Computed values

[DFT (PBEsol)] tetragonal InLa₂O₂(105) slab in I4/mmm: γ_surf = 0.59 J/m2
[the study of adsorption in HSE06 (starting from r²SCAN+rVV10's structures)] vacancy-ordered double perovskite ZrCs₂Cl₆(111) slab: energy of adsorption of CO from the Heyd–Scuseria–Ernzerhof (HSE06) functional = -0.07 eV
[DFT (r2SCAN)] Cu6InO8 in Fm-3m: maximum local magnetic moment = 0.54 μB, magnetisation μ_0M = 0.05 T, magnitude of the spin polarization at the Fermi level = 5 %, E(lowest non-FM order) − E(FM) = -44 meV per magnetic atom
[DFT (r2SCAN)] orthorhombic Sc₇SiS₅ in Cmcm, neutral V(S) center: change in net magnetic moment per vacancy = 0.00 μB
[r²SCAN+rVV10] tetragonal CoYC in P4₂/mmc: maximum local magnetic moment = 1.33 μB, magnetisation μ_0M = 0.00 T, magnitude of the spin polarization at the Fermi level = 0.00 %, E(lowest non-FM order) − E(FM) = -68 meV per magnetic atom
[DFT (r2SCAN)] monoclinic Al₁₂InSc₁₁N₂₄(121̄) slab in Pm: γ_surf = 1.79 J/m2
[RPBE] monoclinic Bi₂Pt₃Se₂(001) slab in C2/m: energy of hydrogen adsorption with the revised Perdew–Burke–Ernzerhof (RPBE) functional = -0.01 eV, ΔE_ads(OH) at the RPBE level = 0.54 eV, RPBE adsorption energy of H relative to that of OH = -0.55 eV
[DFT (r2SCAN)] monoclinic IrBiO₄(100) slab in P2₁/c: γ_surf = 0.49 J/m2
[DFT (r2SCAN)] hexagonal InPt₂Y(101̄3) slab in P6₃/mmc: γ_surf = 1.28 J/m2
[r²SCAN+rVV10] AgAlTeSe in I212121, neutral Ag vacancy: change in net magnetic moment per vacancy = 0.00 μB
[DFT (r2SCAN)] beta′-RuTa: D_calc = 14.91 g/cm3, E_compound − E_competing phases = 77 meV per atom, cohesion energy = 7.45 eV atom⁻¹, DOS(E_F) = 0.92 per eV per atom; vs experiment: density = 14.83 g/cm³ (L1_0)
[hybrid DFT (HSE06)] rhombohedral ordered In₁.₅Al₀.₅O₃ in R3̄: electron Fermi-surface complexity factor calculated with the HSE06 hybrid functional = 1, minimum eigenvalue of the electron effective mass tensor at the HSE06 level = 0.26 mₑ, effective mass m* of electrons along the axis of largest mass from the HSE06 hybrid functional = 0.28 mₑ, assured electron Fermi-surface complexity factor N_v*K* at the HSE06 level = 1, assured m*_DOS,e (HSE06) = 0.26 mₑ, minimum direct CB1–CB2 splitting near the CBM (HSE06, up to 5 eV) = 3.81 eV
[DFT (r2SCAN)] AuSi7O16 in C2: K_0 = 34 GPa
[a calculation of Ce³⁺'s light (r²SCAN+U ΔSCF and a learned potential's force constants)] monoclinic AlSrSiN₃ in Cc: width of each of the two Ce³⁺ emission bands at 300 K = 234 meV
[DFT (r2SCAN)] Ta2Nb5Co6 in R-3m: D_calc = 10.51 g/cm3, E_compound − E_competing phases = 48 meV per atom, cohesion energy = 5.98 eV atom⁻¹, DOS(E_F) = 0.90 per eV per atom
[r²SCAN+rVV10] hexagonal AlTiZr(101̄2) slab in P6₃/mmc: γ_surf = 2.12 J/m2
[G0W0@r²SCAN, with the vacuum from r²SCAN] CaFe2O4-type Y₂SrO₄(001) slab: E_vac − E_CBM (G0W0, most stable face) = 0.82 eV, G0W0 ionization potential of the most stable surface = 6.88 eV
[r²SCANh] triclinic Ga₈Cd₈AsP₇S₈ in P1: theoretical band gap E_g = 2.15 eV
[r²SCAN+rVV10] tetragonal AlZn₂AgTe₄(102) slab in I4̄2m: E_vac − E_VBM = 5.44 eV
[DFT (PBEsol)] hexagonal La₅Ge₃ in P6₃/mcm: V/N = 29.1 Å3/atom
[r²SCAN+rVV10] Mn5Si3-type Zr₅Si₃(112̄2) slab in P6₃/mcm: γ_surf = 2.12 J/m2
[DFT (r2SCAN)] hexagonal Al₃Au₂Nd in P6/mmm, neutral V(Al) center (remark: 4f moments left out): change in net magnetic moment per vacancy = 0.00 μB
[DFT (r2SCAN)] cubic Pt₅Co₂₄ in I4̄3m: elastic shear modulus = 68 GPa, E-modulus = 185 GPa
[DFT (r2SCAN)] orthorhombic WSc₂O₆ in Pbcn, neutral V(W) center: change in net magnetic moment per vacancy = 0.00 μB